fluorite-type PtAl2 (Fm-3m), +1% uniaxial strain along [111] | LAK | volume: 17 Å3/atom; vs measured: unstrained PtAl2 (Fm-3m): volume = 17.20 Å³/atom (diffraction)
Cu₂MgCl₄ (Aem2, no. 39) | PET-MAD-S 1.6 (machine-learned potential) | volume: 22 Å3/atom
V₂Sn (Cmcm, no. 63), on the lattice of V2Al | DFT-PBEsol | density of states within about 0.2 eV of the Fermi energy: 0.624 states/eV per atom
W₃MoGe₂Si₆ (Pm, no. 6), +2% uniaxial strain along [010] | DFT (LDA) | density of states within about 0.4 eV of the Fermi energy: 0.164 states/eV per atom
MgFeIrSn (F4̄3m, no. 216) | DFT-PBEsol | net spin moment: 0.1 Bohr magnetons per atom
Co3Ge2Se2 (R-3m), on the lattice of Co3Ge2S2 | rSCAN | density of states within about 0.2 eV of the Fermi energy: 0.634 states/eV per atom
V4GaC2As (P-6m2) | DFT-HSE06 | density of states within about 0.2 eV of the Fermi energy: 0.377 states/eV per atom | G_VRH: 133.8 GPa | polycrystalline Young's modulus (Hill): 330.5 GPa | second-order elastic constant C11: 351.2 GPa | second-order elastic constant C12: 94.85 GPa | second-order elastic constant C13: 160.4 GPa
Au₅NiAs (P4/mmm, no. 123) | BEEF-vdW | volume: 19 Å3/atom
CsKMoOF₅ (Imm2, no. 44), +1% biaxial strain in the (010) plane | DFT-HSE06 | volume: 21 Å3/atom
CoAuAgIn (I4̄m2, no. 119) | DFT (LDA) (remark: doubtful: it includes the strain energy of another functional's geometry) | formation enthalpy: 0.1 eV per atom
Ca₂Ir₄ZnGe₃ (P4̄m2, no. 115) | TM | formation enthalpy: -0.6 eV per atom
TiScBr₆ (R3̄, no. 148) | SevenNet-l3i5 (machine-learned potential) | G_VRH: 16.60 GPa | polycrystalline Young's modulus (Hill): 38.68 GPa | second-order elastic constant C11: 36.63 GPa | second-order elastic constant C12: 1.83 GPa | second-order elastic constant C13: 14.08 GPa | second-order elastic constant C33: 46.54 GPa
Cu3InSe6 (Cmmm) | MACE-MPA-0 (machine-learned potential) | G_VRH: 7.36 GPa | polycrystalline Young's modulus (Hill): 21.23 GPa | Poisson's ratio (Voigt–Reuss–Hill average): 0.442 | v_L (polycrystal): 3.446 km s⁻¹ | S-wave velocity of the polycrystalline material: 1.115 km s⁻¹ | Debye temperature from elastic constants: 135.2 K
Ta6W5Nb (Immm) | MACE-MPA-0 (machine-learned potential) | volume: 17 Å3/atom
ScHfAu₄Si₂ (Amm2, no. 38) | DFT-HSE06 | formation enthalpy: -0.5 eV per atom
Ti₂NbRu₃ (Amm2, no. 38) | PET-OMat-S (machine-learned potential) | volume: 15 Å3/atom
Y3Fe2Co6Ni (R-3m) | WC | density of states within about 0.4 eV of the Fermi energy: 1.228 states/eV per atom | spin polarization near E_F: -51.09 % | largest atomic spin magnetic moment: 2.523 Bohr magnetons
K₂AgAuSe₂ (C2/m, no. 12) | EV93 (remark: doubtful: the result may have an error that comes from the set-up or the analysis) | average electron effective mass: 0.60 m_0
C₁₂H₁₂Br₂Cl₂CuN₂ (P1̄, no. 2) | r2SCAN+D3(BJ) | volume: 12 Å3/atom; vs measured: volume = 12.40 Å³/atom (111 K, diffraction)
LiLa₂O₃H (Immm, no. 71), +3% shear strain between [100] and [010] | DFT-PBEsol | average electron effective mass: 0.62 m_0
MgPd₃Cu₂ (P3̄m1, no. 164), +3% biaxial strain in the (10-10) plane | rSCAN | volume: 14 Å3/atom
NbAu₂Zn (Fm3̄m, no. 225) | MACE-MPA-0 (machine-learned potential) (remark: without LO-TO splitting) | highest optical phonon frequency at Γ: 139 cm-1
Ga₂AlP₃ (Cm, no. 8), +1% biaxial strain in the (010) plane | DFT-r2SCAN | volume: 21 Å3/atom
BaRuPF (P4/nmm), -1% uniaxial strain along [100] | MS-PBEl | density of states within about 0.2 eV of the Fermi energy: 0.235 states/eV per atom
Cd5S3Te2 (Imm2) | DFT-HSE06 | distance from Cd to its farthest first-shell neighbor: 2.829 Å
NaSc₂AsO₆ (R3, no. 146) | DFT-PBEsol | second-order elastic constant C33: 194.0 GPa | second-order elastic constant C44: 62.77 GPa | Poisson's ratio (Voigt–Reuss–Hill average): 0.283 | v_L (polycrystal): 7.234 km s⁻¹ | S-wave velocity of the polycrystalline material: 3.979 km s⁻¹ | Debye temperature from elastic constants: 587.5 K
Y6HgIn5 (Cmmm) | MACE-MPA-0 (machine-learned potential) | lowest zone-center optical phonon frequency (negative if imaginary): 29.11 cm-1
PdAu5Ag4 (Cmmm) | EAM (force field) | lowest zone-center optical phonon frequency (negative if imaginary): 50.88 cm-1
Na₆CdSn₂ (C2/m, no. 12), -3% biaxial strain in the (100) plane, other dimensions held | DFT-r2SCAN | avg. NN distance r_NN: 2.996 Å | minimum distance from Na to its nearest neighbors: 3.097 Å | distance from Na to its farthest first-shell neighbor: 3.807 Å
Pb3SnMgTe5 (R3m) | vdW-DF2 | hole effective mass (harmonic mean over directions): 0.140 m_0
Sc6BC (P2/m), +1.6% biaxial strain in the (001) plane, other dimensions held | DFT-r2SCAN | density of states within about 0.2 eV of the Fermi energy: 1.085 states/eV per atom | strain-induced change in total energy: 5.544 meV per atom | average in-plane stress (σ_xx + σ_yy)/2 (tensile > 0): 2.682 GPa
β-oxygen (O), -1% biaxial strain in the (0001) plane | DFT-r2SCAN | net spin moment: 1.0 Bohr magnetons per atom